DFT results

According to r²SCAN, Ni2Pt (No. 63) has a net magnetization of 0.64 μB/atom.
At the HSE06@PBE level, MgSnSTe (No. 160) (-0.5% (0001) biaxial strain) shows a calculated electronic band gap of 0.45 eV.
At the PBEsol level, Zn2Pb2S3Se (No. 156) shows a conduction-band effective mass of 0.70 m₀.
At the GFN1-xTB (tight binding) level, TiN (No. 194) (uniaxially strained by +2% along [11-20]) shows a ΔE vs. the undeformed cell of 4.168 meV per atom and a stress along the uniaxial loading direction (positive for tension) of 6.443 GPa.
According to r²SCAN, Ta2O5 (No. 8) (under +1.5% shear between [100] and [010]) (remark: doubtful: the result may have an error that comes from the set-up or the analysis) has a distance from oxygen to the furthest atom in its first coordination sphere of 2.445 Å.
According to r²SCAN, Ba2PbSnO6 (P4/mmm) has a crystallographic density D_x of 7.718 g/cc, a nearest-neighbor distance averaged over all atoms of 2.256 Å, a length of lattice vector a of 5.963 Å, a c of 4.215 Å and an average Pb-site bond length (6 nearest neighbors) of 2.144 Å.
At the PET-OMAD-S (machine-learned potential) level, CdAg2Au (No. 225) shows a lowest zone-center optical phonon frequency (negative if imaginary) of 98.20 cm^-1.
According to PBE+U, Na2H2OS (No. 6) has a calculated electronic band gap of 2.87 eV.
At the r²SCAN level, MnCoP2O8 (No. 11) shows a net magnetization of 0.00 μB/atom.
According to PET-OMat-S (machine-learned potential), ZrHfO4 (No. 88) (+2% (001) biaxial strain) has a V/N of 11.8 Å³/atom.
In experiments on Fe (Fm-3m), the volume is 11.58 Å³/atom (diffraction). According to CHGNet 0.3.0 (machine-learned potential), Fe (Fm-3m) has a V/N of 10.7 Å³/atom.
At the PW91 level, AlScN2 (No. 160) (+1.5% (10-10) biaxial strain) (remark: doubtful) shows a hole eff. mass (directional harmonic avg.) of 2.180 m₀.